Simulation summary

Si3GeSn2 (Imm2), -2% uniaxial strain along [010] by GFN1-xTB (tight binding) -> V/N 25.3 A^3/atom
CoAs (No. 186) by GGA-PBEsol -> V/N 14.3 A^3/atom [measured: CoAs (Cmcm): volume 13.43 Å³/atom (diffraction)]
RuBiFe2O6 (No. 146), at 3 GPa by MACE-MPA-0 (machine-learned potential) -> V/N 12.0 A^3/atom
cubic CsHgCl3 (Pm-3m) by PET-OMAD-S (machine-learned potential) -> V/N 29.2 A^3/atom [measured: volume 32.20 Å³/atom (diffraction)]